DFT (r2SCAN) gives Rb2MgH4 (Pnma) a mass density of 2.31 g/cm³, an energy relative to the most stable decomposition products of 27 meV/atom and a cohesive energy per atom of 2.09 eV atom⁻¹. DFT (PBE) predicts that tantalum diselenide (C2/m) has a magnetization M of 0.00 μ_B/atom. r²SCAN+rVV10 predicts that CaC4 (R-3m) has a mass density of 2.27 g/cm³, an energy relative to the most stable decomposition products of 23 meV/atom, a cohesive energy per atom of 6.68 eV atom⁻¹ and a DOS at the Fermi level of 0.24 per eV per atom. PBEsol+DMFT at 600 K with a fixed double counting predicts that MnTaB (P-62m) (double counting: fixed, kelvin: 600) has a magnetic-ion PDOS normalized to the total DOS at the poorer DMFT gap edge (0 when the gap is absent or determined by a wide band) of 0.0 % and a mean long-time local moment on manganese in dynamical mean-field theory of 0.2 Bohr magnetons. the Hubbard-I limit (on PBEsol, with multiplets scaled to measurement) gives europium disilicate (C2/m) an energy to transfer an electron from the filled bands into the 4f shell of 3.4 eV and a lanthanide valence in the Hubbard-I approximation of 3. hybrid DFT (HSE06) gives AlRbSb2 (Cc) a calculated electronic band gap of 1.53 eV. DFT (r2SCAN) gives Sn3Pd (Cmce) a bulk modulus of 73 GPa. PBEsol+U+V gives BiMnO3 (C2/c) (element: Mn) an average linear-response Hubbard U of 7.51 eV, a mean extended Hubbard parameter V for metal–ligand pairs (linear response) of 1.04 eV and a d-orbital contribution to the valence band maximum from PBEsol+U+V of 17 %. r²SCAN0 gives MgNaCl3 (R-3) a calculated minimum direct band gap of 8.03 eV, a mass density of 2.26 g/cm³ and an energy relative to the most stable decomposition products of 6 meV/atom. r²SCAN+rVV10 predicts that Zr2TeBr6 (C2/m) (remark: the crystal is unstable) has a ΔE for Br(s) release of 1.42 eV atom⁻¹. In the lab, CuPt (rhombohedral mineral, R-3m) shows a density of 15.63 g/cm³ (calculated from X-ray cell). DFT (PBE) predicts that L11 CuPt (R-3m) has a mass density of 15.33 g/cm³, an energy relative to the most stable decomposition products of -53 meV/atom, a cohesive energy per atom of 4.69 eV atom⁻¹ and a DOS at the Fermi level of 0.42 per eV per atom. DFT (r2SCAN) gives In2Zn2BaN4 (C2/m) a formation enthalpy of -0.25 eV atom⁻¹. hybrid DFT (HSE06) gives MnNaP (P4/nmm) a calculated electronic band gap of 1.77 eV. DFT (r2SCAN) predicts that silver trifluoride (P6322) has a largest local moment of 0.63 Bohr magnetons. DFT (r2SCAN) predicts that Cd3LiRbS4 (Cm) has a mass density of 4.15 g/cm³, an energy relative to the most stable decomposition products of 10 meV/atom and a cohesive energy per atom of 2.96 eV atom⁻¹. r²SCAN+D4 predicts that NO6Cl (C2/c) has an average volume per atom of 12.9 Å³ per atom.